First-principles data

crystal	symmetry	functional	cell volume per atom [Å³/atom]	observed
Mo6CoNiB6	C2/m	DFT-r2SCAN	10	-
CoAl6	Immm	DFT-PBE	15	-
copper sulfide Cu₂S	No. 96	DFT-r2SCAN	15	volume = 15.02 Å³/atom (diffraction)
CsRb₃Pd₂Bi₂As₂	No. 38	DFT-PBE	37	-
cadmium aluminum gallium selenide CdAlGaSe₄	No. 82	DFT (LDA)	25	-
TiS2	P-3m1	DFT (LDA)	17	volume = 18.96 Å³/atom (diffraction)
niobium vanadium carbide NbVC	No. 156	DFT-PBEsol	12	-
SnGeO₄	No. 31	DFT-PBE	11	-